Task: estimate the r2SCAN+rVV10 result for Ta$_{3}$O$_{6}$N [No. 8].
Answer: shear modulus 82 GPa and Young's modulus 219 GPa

Q: What does r2SCAN+U give for CaV$_{2}$O$_{4}$ [No. 70]?
A: The shear modulus is 31 GPa and the Young's modulus is 85 GPa.

Q: What does the study of a defect (r2SCAN+rVV10, along one configuration coordinate) give for N on Se's site in Te2SeO7 [Pmn21]?
A: The width of the defect's emission band at half its height, at 300 K is 0.65 eV and the defect's Huang-Rhys factor is 17.2.

Task: estimate the r2SCAN result for the Zr$_{2}$Ni$_{3}$Si(21$\bar{3}$0) surface [No. 194] (spin-restricted).
Answer: work function 3.96 eV

Task: estimate the r2SCAN result for FeNi$_{15}$Sb$_{4}$ [No. 123].
Answer: formation energy -0.09 eV/atom

Q: What does r2SCAN+rVV10 give for Cu2Ga2SeS3 [C2]?
A: The bulk modulus is 85 GPa.

Task: estimate the r2SCAN result for alpha-aluminium trifluoride (spin-restricted).
Answer: formation energy -3.87 eV/atom
When AlF3 (R-3c) is measured, the formation enthalpy is -1498 kJ/mol (single crystal).

Q: What does HSE06 give for La$_{7}$Cu$_{16}$InO$_{32}$ [No. 5]?
A: The density is 6.58 g/cm³ and the energy above competing phases is 27 meV/atom.

Q: What does r2SCAN give for LaZnB$_{5}$O$_{10}$ (lanthanum zinc pentaborate) [No. 14]?
A: The volume is 9.4 Å³/atom.
Experimentally, LaZnB5O10 (P21/c) has a volume of 9.43 Å³/atom (295 K, diffraction).

Q: What does r2SCAN+U give for the neutral O vacancy in CrTi$_{2}$O$_{5}$ [No. 2]?
A: The change of the net moment by a vacancy is 0.00 μB.

Q: What does r2SCAN give for Zr$_{3}$N$_{4}$ (trizirconium tetranitride) [No. 63]?
A: The magnetic moment is 0.00 μB/atom.

Q: What does r2SCAN, from the Fermi surface give for TaMnIr2 [Fm-3m]?
A: The mean plasma frequency is 4.74 eV.

Task: estimate the RPBE result for Ru$_{5}$Rh$_{7}$ [No. 65] (remark: −0.91 eV on another face).
Answer: adsorption energy of CO less that of COOH by RPBE -0.56 eV

Task: estimate the r2SCAN result for the TlSc$_{4}$Se$_{3}$(201) surface [No. 65].
Answer: surface energy 0.58 J/m2

Q: What does r2SCAN give for Cu$_{8}$AlSi$_{2}$ [No. 71]?
A: The formation energy is -0.08 eV/atom.

Task: estimate the HSE06 result for CaC2-type barium dioxide.
Answer: calculated least direct gap 3.72 eV, calculated band gap with spin-orbit coupling 3.71 eV, density 5.66 g/cm³ and energy above competing phases -205 meV/atom
Experiment gives BaO2 (I4/mmm) a density of 5.43 g/cm³ (tetragonal).